Simulation summary

We ran DFT-PBEsol on Al2PAs (R-3m) and found that its elastic stiffness constant C<sub>33</sub> is 148.1 GPa, its elastic stiffness constant C<sub>44</sub> is 59.35 GPa, its polycrystalline Poisson's ratio ν (Hill average) is 0.280, its speed of sound (longitudinal, polycrystalline) is 6.507 km/s, its shear sound speed (polycrystalline) is 3.596 km/s and its Debye temperature Θ<sub>D</sub> from the average sound velocity is 464.1 K. We ran DFT-PBEsol on MgAg<sub>2</sub>SiSe<sub>4</sub> (I-42m) and found that its elastic stiffness constant C<sub>33</sub> is 70.03 GPa, its elastic stiffness constant C<sub>44</sub> is 19.78 GPa, its polycrystalline Poisson's ratio ν (Hill average) is 0.380, its speed of sound (longitudinal, polycrystalline) is 3.933 km/s, its shear sound speed (polycrystalline) is 1.729 km/s and its Debye temperature Θ<sub>D</sub> from the average sound velocity is 199.9 K. When LiCu2PSe4 (I-42m) is calculated with DFT-PBEsol, the elastic stiffness constant C<sub>33</sub> is 71.35 GPa, the elastic stiffness constant C<sub>44</sub> is 28.81 GPa, the polycrystalline Poisson's ratio ν (Hill average) is 0.336, the speed of sound (longitudinal, polycrystalline) is 4.167 km/s, the shear sound speed (polycrystalline) is 2.073 km/s and the Debye temperature Θ<sub>D</sub> from the average sound velocity is 252.0 K. We ran DFT-PBEsol on MgRhNi2C (P4/mmm) and found that its elastic stiffness constant C<sub>33</sub> is 437.1 GPa, its elastic stiffness constant C<sub>44</sub> is 68.26 GPa, its free-carrier plasma energy averaged over all directions is 3.563 eV, its free-carrier plasma energy in the ab plane is 3.294 eV, its intraband plasma frequency ω<sub>p</sub> (E ∥ c) is 4.047 eV and its bulk resistivity × MFP, directional mean is 11.81 10⁻¹⁶ Ω m². We ran DFT-PBEsol on TaTiN<sub>2</sub> (P31m) and found that its elastic stiffness constant C<sub>33</sub> is 607.1 GPa, its elastic stiffness constant C<sub>44</sub> is 138.9 GPa, its polycrystalline Poisson's ratio ν (Hill average) is 0.276, its speed of sound (longitudinal, polycrystalline) is 6.966 km/s, its shear sound speed (polycrystalline) is 3.878 km/s and its Debye temperature Θ<sub>D</sub> from the average sound velocity is 582.4 K. We ran DFT-PBEsol on ZrTa<sub>3</sub>Nb<sub>4</sub> (P4/mmm) and found that its elastic stiffness constant C<sub>33</sub> is 238.5 GPa, its elastic stiffness constant C<sub>44</sub> is 35.21 GPa, its polycrystalline Poisson's ratio ν (Hill average) is 0.394, its speed of sound (longitudinal, polycrystalline) is 4.433 km/s, its shear sound speed (polycrystalline) is 1.854 km/s and its Debye temperature Θ<sub>D</sub> from the average sound velocity is 238.1 K. When SrMgCu2Si2 (P-3m1) is calculated with DFT-PBEsol, the elastic stiffness constant C<sub>33</sub> is 113.0 GPa, the elastic stiffness constant C<sub>44</sub> is 43.00 GPa, the free-carrier plasma energy averaged over all directions is 4.771 eV, the free-carrier plasma energy in the ab plane is 5.033 eV, the intraband plasma frequency ω<sub>p</sub> (E ∥ c) is 4.197 eV and the bulk resistivity × MFP, directional mean is 14.45 10⁻¹⁶ Ω m². When Nb<sub>2</sub>BAs (P6<sub>3</sub>/mmc) is calculated with DFT-PBEsol, the elastic stiffness constant C<sub>33</sub> is 368.7 GPa, the elastic stiffness constant C<sub>44</sub> is 199.7 GPa, the polycrystalline Poisson's ratio ν (Hill average) is 0.234, the speed of sound (longitudinal, polycrystalline) is 7.010 km/s, the shear sound speed (polycrystalline) is 4.129 km/s and the Debye temperature Θ<sub>D</sub> from the average sound velocity is 558.1 K. We ran DFT-r2SCAN on Ti<sub>3</sub>PtZn<sub>2</sub> (P4mm) and found that its elastic stiffness constant C<sub>33</sub> is 189.9 GPa, its elastic stiffness constant C<sub>44</sub> is 104.2 GPa and its polycrystalline Poisson's ratio ν (Hill average) is 0.300. When KCu<sub>4</sub>S<sub>3</sub> (P4/mmm) is calculated with DFT-PBEsol, the elastic stiffness constant C<sub>33</sub> is 69.41 GPa, the elastic stiffness constant C<sub>44</sub> is 19.56 GPa, the polycrystalline Poisson's ratio ν (Hill average) is 0.324, the speed of sound (longitudinal, polycrystalline) is 4.135 km/s, the shear sound speed (polycrystalline) is 2.108 km/s and the Debye temperature Θ<sub>D</sub> from the average sound velocity is 275.0 K. When Lu<sub>3</sub>Si<sub>2</sub>N<sub>3</sub>O<sub>4</sub> (I-4m2) is calculated with DFT-PBEsol, the elastic stiffness constant C<sub>33</sub> is 292.5 GPa, the elastic stiffness constant C<sub>44</sub> is 152.7 GPa, the polycrystalline Poisson's ratio ν (Hill average) is 0.274, the speed of sound (longitudinal, polycrystalline) is 6.500 km/s, the shear sound speed (polycrystalline) is 3.629 km/s and the Debye temperature Θ<sub>D</sub> from the average sound velocity is 557.3 K. When InYSn<sub>2</sub> (P4/mmm) is calculated with DFT-HSE06, the elastic stiffness constant C<sub>33</sub> is 87.19 GPa, the elastic stiffness constant C<sub>44</sub> is 29.30 GPa, the polycrystalline Poisson's ratio ν (Hill average) is 0.334, the speed of sound (longitudinal, polycrystalline) is 3.571 km/s, the shear sound speed (polycrystalline) is 1.781 km/s and the Debye temperature Θ<sub>D</sub> from the average sound velocity is 202.3 K. We ran rVV10 on Zr<sub>2</sub>TiS<sub>2</sub>Se<sub>4</sub> (P-3m1) and found that its elastic stiffness constant C<sub>33</sub> is 45.07 GPa, its elastic stiffness constant C<sub>44</sub> is 11.52 GPa and its polycrystalline Poisson's ratio ν (Hill average) is 0.246. We ran DFT-PBEsol on SrRuP (P4/nmm) and found that its elastic stiffness constant C<sub>33</sub> is 35.76 GPa, its elastic stiffness constant C<sub>44</sub> is 16.77 GPa, its free-carrier plasma energy averaged over all directions is 2.790 eV, its free-carrier plasma energy in the ab plane is 2.941 eV, its intraband plasma frequency ω<sub>p</sub> (E ∥ c) is 2.460 eV and its bulk resistivity × MFP, directional mean is 21.58 10⁻¹⁶ Ω m². When La3GeS2 (P-3m1) is calculated with DFT-PBEsol, the elastic stiffness constant C<sub>33</sub> is 97.09 GPa, the elastic stiffness constant C<sub>44</sub> is 59.69 GPa, the free-carrier plasma energy averaged over all directions is 2.964 eV, the free-carrier plasma energy in the ab plane is 2.921 eV, the intraband plasma frequency ω<sub>p</sub> (E ∥ c) is 3.048 eV and the bulk resistivity × MFP, directional mean is 24.68 10⁻¹⁶ Ω m². When Ga6AlSb7 (I-4m2) is calculated with DFT-PBEsol, the elastic stiffness constant C<sub>33</sub> is 81.00 GPa, the elastic stiffness constant C<sub>44</sub> is 38.91 GPa, the polycrystalline Poisson's ratio ν (Hill average) is 0.251, the Vickers hardness predicted by an empirical model is 4.685 GPa, the speed of sound (longitudinal, polycrystalline) is 4.165 km/s and the shear sound speed (polycrystalline) is 2.402 km/s. When CsTlTiF<sub>6</sub> (P312) is calculated with DFT-PBEsol, the elastic stiffness constant C<sub>33</sub> is 13.86 GPa, the elastic stiffness constant C<sub>44</sub> is 6.48 GPa, the polycrystalline Poisson's ratio ν (Hill average) is 0.358, the speed of sound (longitudinal, polycrystalline) is 2.382 km/s, the shear sound speed (polycrystalline) is 1.121 km/s and the Debye temperature Θ<sub>D</sub> from the average sound velocity is 133.5 K. When BaCaOS (P6<sub>3</sub>mc) is calculated with DFT-HSE06, the elastic stiffness constant C<sub>33</sub> is 67.72 GPa, the elastic stiffness constant C<sub>44</sub> is 24.28 GPa, the polycrystalline Poisson's ratio ν (Hill average) is 0.325, the speed of sound (longitudinal, polycrystalline) is 4.623 km/s, the shear sound speed (polycrystalline) is 2.357 km/s and the Debye temperature Θ<sub>D</sub> from the average sound velocity is 265.7 K. We ran DFT-PBEsol on La2NiGaC (P4/mmm) and found that its elastic stiffness constant C<sub>33</sub> is 238.6 GPa, its elastic stiffness constant C<sub>44</sub> is 34.96 GPa, its free-carrier plasma energy averaged over all directions is 3.645 eV, its free-carrier plasma energy in the ab plane is 3.198 eV, its intraband plasma frequency ω<sub>p</sub> (E ∥ c) is 4.405 eV and its bulk resistivity × MFP, directional mean is 15.45 10⁻¹⁶ Ω m². We ran DFT-PBEsol on Ba3Si5 (P-62m) and found that its elastic stiffness constant C<sub>33</sub> is 72.29 GPa, its elastic stiffness constant C<sub>44</sub> is 34.43 GPa, its polycrystalline Poisson's ratio ν (Hill average) is 0.205, its speed of sound (longitudinal, polycrystalline) is 4.580 km/s, its shear sound speed (polycrystalline) is 2.789 km/s and its Debye temperature Θ<sub>D</sub> from the average sound velocity is 304.2 K. When Ta4Nb3 (R-3m) is calculated with DFT-PBEsol, the elastic stiffness constant C<sub>33</sub> is 262.2 GPa, the elastic stiffness constant C<sub>44</sub> is 60.10 GPa, the polycrystalline Poisson's ratio ν (Hill average) is 0.370, the speed of sound (longitudinal, polycrystalline) is 4.481 km/s, the shear sound speed (polycrystalline) is 2.033 km/s and the Debye temperature Θ<sub>D</sub> from the average sound velocity is 262.3 K. When Na<sub>2</sub>SiSO<sub>6</sub> (R3) is calculated with DFT-PBEsol, the elastic stiffness constant C<sub>33</sub> is 157.2 GPa, the elastic stiffness constant C<sub>44</sub> is 40.74 GPa, the polycrystalline Poisson's ratio ν (Hill average) is 0.245, the speed of sound (longitudinal, polycrystalline) is 7.810 km/s, the shear sound speed (polycrystalline) is 4.536 km/s and the Debye temperature Θ<sub>D</sub> from the average sound velocity is 699.2 K. We ran DFT-PBEsol on CdSe (cadmium(II) selenide) (P4<sub>2</sub>/mnm) and found that its elastic stiffness constant C<sub>33</sub> is 82.13 GPa, its elastic stiffness constant C<sub>44</sub> is 11.14 GPa and its polycrystalline Poisson's ratio ν (Hill average) is 0.423. Experiment gives CdSe (P63mc) a Poisson's ratio of 0.38 (polycrystal, 295 K, from pulse-echo speeds of sound). We ran HSE12s on InAl3N2As2 (P3m1) and found that its elastic stiffness constant C<sub>33</sub> is 222.1 GPa, its elastic stiffness constant C<sub>44</sub> is 44.14 GPa, its polycrystalline Poisson's ratio ν (Hill average) is 0.312, its Vickers hardness predicted by an empirical model is 6.981 GPa, its speed of sound (longitudinal, polycrystalline) is 6.155 km/s and its shear sound speed (polycrystalline) is 3.215 km/s.